Experimentally, ReO3 (Pm-3m) has a volume of 13.02 Å³/atom (diffraction). When cubic ReO3 (Pm-3m) (started as Im-3) is calculated with r²SCAN, the atomic volume is 13 A^3/atom.
Measurements on unstrained CoB (Pnma) find a volume of 7.86 Å³/atom (diffraction). When cobalt monoboride (CoB) (Pnma) (under uniaxial strain of +1.2% in the [010] direction) is calculated with GGA-PBE, the atomic volume is 8 A^3/atom.
When Zn3MgO4 (P3m1) is calculated with LDA, the atomic volume is 12 A^3/atom.
We ran EAM (force field) on NiPtFe2 (Pmmm) ((010)-plane biaxial strain: +3%) and found that its atomic volume is 12 A^3/atom.
Experimentally, CdTe (F-43m) has a volume of 34.01 Å³/atom (diffraction). We ran MACE-MPA-0 (machine-learned potential) on hexagonal cadmium telluride (P63mc) and found that its atomic volume is 37 A^3/atom.
We ran r²SCAN on PbSn2Si (R3m) and found that its atomic volume is 33 A^3/atom.
We ran rigid-ion Morse (force field) on CoCaO2 (P4/mmm) (under uniaxial strain of +1.6% in the [100] direction) and found that its atomic volume is 12 A^3/atom.
We ran MACE-MPA-0 (machine-learned potential) on GdCuSn (P63mc) (-1% uniaxial strain along [1-100]) and found that its atomic volume is 22 A^3/atom.